Computed values

Within HSEsol, the (100) As3 Ga2 In1 surface (Imm2) (4.1 Å thick layer) is found to have a theoretical energy gap of 2.18 eV. Within DFT (LDA), Cr incorporated on the Ni sublattice (Cr(Ni)) in Ni1 Te2 (C2/m) (-0.75% biaxial strain in the (10-10) plane, 1/8 doping) is found to have an average DOS within approximately ±0.4 eV of the Fermi level of 0.518 states/eV per atom, a spin polarization near the Fermi level of -0.34 %, a total spin moment per cell of 2.789 μ_B and a maximum spin magnetic moment on a single atom of 2.724 μ_B. O4 Sb1 Ta1 (Pc) was studied in DFT-PBEsol, where its speed of sound (shear waves, polycrystal) equals 2.601 km/s and its Debye temperature derived from elastic moduli equals 362.2 K. Within DFT-r2SCAN, the (11-20) surface of Mg3P2 (P-3m1) (12.4 Å film) (remark: doubtful: it includes the strain energy of another functional's geometry) is found to have a surface formation energy of 0.97 J/m^2. Mg incorporated on the In sublattice (Mg(In)) in In1 N1 (F-43m) (substituted fraction x = 1/16) was studied in SevenNet-0 (machine-learned potential), where its energy of substitution equals -0.62 eV. Within DFT (LDA), the (010) Al4 Mg1 surface (P-1) (14.1 Å thick layer) (remark: doubtful) is found to have an average DOS within approximately ±0.2 eV of the Fermi level of 0.365 states/eV per atom. The (001) surface of TaSi2 (I4/mmm) (16.3 Å film) was studied in CHGNet 0.3.0 (machine-learned potential), where its surface formation energy equals 0.66 J/m^2. Within SCAN, C2 Nb1 Si1 (P6_3mc) is found to have an average DOS within approximately ±0.4 eV of the Fermi level of 0.378 states/eV per atom. Within DFT-r2SCAN, Ge incorporated on the Al sublattice (Ge(Al)) (site 3 of 3) in Al3 Ga1 O6 (Cm) (substituted fraction x = 1/12) is found to have a lattice parameter a of 11.96 angstrom, a lattice parameter b of 2.949 angstrom, a cell parameter along the c axis of 5.761 angstrom, a doped-site bond distance d_avg, averaged over the 4 nearest neighbours of 1.879 angstrom and a ΔV_atom/V_atom of 1.560 %. Within rSCAN, the (010) As1 In3 Sb2 surface (Imm2) (13.5 Å thick layer) (remark: doubtful: it includes the strain energy of another functional's geometry) is found to have a surface formation energy of 0.43 J/m^2. Within DFT (LDA), a neutral Na-site vacancy (V(Na)) in H1 Na1 (I4/mmm) (H-rich chemical potentials, 32 atoms per supercell, biaxial ε∥ = +1% in (001)) (remark: doubtful: it includes the strain energy of another functional's geometry) is found to have a formation energy of 2.81 eV. La1 O2 Rb1 (R-3m) was studied in PET-OMat-S (machine-learned potential), where its mean atomic volume equals 20.2 Å^3/atom. Experiment gives La1 O2 Rb1 (R-3m) a volume of 19.82 Å³/atom (diffraction). chalcopyrite LiInSe2 (I-42d) was studied in RPBE, where its theoretical energy gap equals 1.61 eV. In experiments on LiInSe2 (orthorhombic, Pna21), the band gap is 2.86 eV (direct). Within RPBE, the (001) B31 NiSi surface (8.3 Å thick layer) is found to have a theoretical energy gap of 0.00 eV. In experiments on bulk NiSi (Pnma), the band gap is 0 eV (metallic, no gap). Within PBE+D3(BJ), Al incorporated on the Si sublattice (Al(Si)) in C1 Si1 (R3m) (-1% biaxial strain in the (111) plane, 1/16 doping) (remark: doubtful: it includes the strain energy of another functional's geometry) is found to have an energy of substitution of 1.78 eV. A 2D sheet of Ge1 Se1 Sn1 Te1 (Pmc2_1) (2 ML) was studied in HSE06@PBE (remark: doubtful), where its CBM depth below vacuum equals 3.38 eV. Ni incorporated on the Pt sublattice (Ni(Pt)) in Ga3 Pt2 (P-3m1) (substituted fraction x = 1/12) was studied in r2SCAN+rVV10, where its average DOS within approximately ±0.4 eV of the Fermi level equals 0.212 states/eV per atom. the (100) O5 P1 Ta1 surface (P4/nmm) (9.7 Å thick layer) was studied in DFT-PBEsol, where its surface formation energy equals 1.39 J/m^2. Within r2SCAN+rVV10, a 2D sheet of alpha-TiCl3 (1-layer slab) is found to have an ionization energy of 5.57 eV. Si2 Ta1 Ti1 (P-6m2) was studied in optB88-vdW, where its average DOS within approximately ±0.4 eV of the Fermi level equals 0.504 states/eV per atom. Within revPBE, neutral H in an interstitial position (H(i)) in S1 Zn1 (P4_2/mnm) (32-atom supercell) is found to have a total spin moment per cell of 1 μ_B and a maximum spin magnetic moment on a single atom of 0.381 μ_B. the (11-20) Mg1 S2 Se2 Zn3 surface (P3m1) (6.0 Å thick layer) was studied in DFT-PBE, where its ionization energy equals 5.96 eV. half-Heusler HfNiSn was studied in DFT-PBE, where its mean atomic volume equals 19.1 Å^3/atom. Measurements on HfNiSn (F-43m) find a volume of 18.76 Å³/atom (diffraction). As1 Ge1 Se1 (Pnna) was studied in DFT (LDA), where its E_f equals -0.13 eV per atom.